Computed values

formula	space group	system	functional	remark	result	expt.
Pb2Cd2SeS3	C2, No. 5	-	HISS	without LO-TO splitting	maximum zone-center phonon frequency (no LO-TO splitting) 255 cm⁻¹	-
CoNi2Ga3	P4/mmm	-	AM05	-	lowest zone-centre optic mode frequency (negative when imaginary) 112.2 cm⁻¹	-
gallium monoarsenide (GaAs)	-	-	bond-order (force field)	-	volume per atom 22.7 Å^3/atom	volume = 22.59 Å³/atom (diffraction)
Sc2AuAg	P4/mmm	-	vdW-DF-cx	doubtful: it includes the strain energy of another functional's geometry	formation energy from the elements -0.60 eV atom⁻¹	-
K2AuCl4	P4/mmm	-	r2SCAN	-	highest Γ-point phonon frequency of the simulation cell 274.4 cm⁻¹	-
Ti2VZn	Cmmm	-	HSE06	-	calculated bandgap energy 0.00 eV	-
Cd3Zn2Te5 (cadmium zinc telluride)	R3m, No. 160	uniaxial strain ε = +3% along [11-20]	HSEsol	-	calculated bandgap energy 1.51 eV	Zn0.40Cd0.60Te (alloy, F-43m): band gap = 1.84 eV (film, 4.5 K, exciton photoluminescence plus binding energy)
Na2CsNbO4 (sodium cesium niobium oxide)	I-42m, No. 121	ε_biax = -3% in the (001) plane, all other strains zero	PET-OMAD-S (machine-learned potential)	-	lowest zone-centre optic mode frequency (negative when imaginary) 88.80 cm⁻¹	-
ScB4N5	I-4m2, No. 119	-	HSE06	-	calculated bandgap energy 0.87 eV	-
MgH4O2Br2	C2/m, No. 12	-	LDA	-	mean electronic dielectric constant ε∞ 2.729; orientationally averaged refractive index in the long-wavelength limit 1.652	-
H2Pb2Se2BrCl	Cm, No. 8	-	r²SCAN+rVV10	-	hole effective mass mh* harmonically averaged over directions 0.826 m_e; highest Γ-point phonon frequency of the simulation cell 2391 cm⁻¹	-
B3 magnesium selenide	-	-	PET-OMat-S+D3(BJ) (machine-learned potential)	-	volume per atom 25.9 Å^3/atom	-
HfZrV10	C2/m	+1.6% biaxial strain in the (001) plane	HSE06	-	DOS near EF (about ±0.4 eV) 1.133 states/eV per atom; avg. in-plane stress (+ = tension) 3.350 GPa	-
vanadium(IV) telluride (VTe2)	P-3m1, No. 164	-	BEEF-vdW	doubtful: it relaxed to a cell whose proportions differ from the given one's by over 8%; without LO-TO splitting	maximum zone-center phonon frequency (no LO-TO splitting) 260 cm⁻¹	-
Hf3Se2	I4/mmm	on the lattice of Hf3Te2	r²SCAN+D3(BJ)	-	DOS near EF (about ±0.2 eV) 0.300 states/eV per atom	-
Cu2HfS3 (copper hafnium sulfide)	C2/m, No. 12	-	PBEsol	without LO-TO splitting	maximum zone-center phonon frequency (no LO-TO splitting) 359 cm⁻¹	-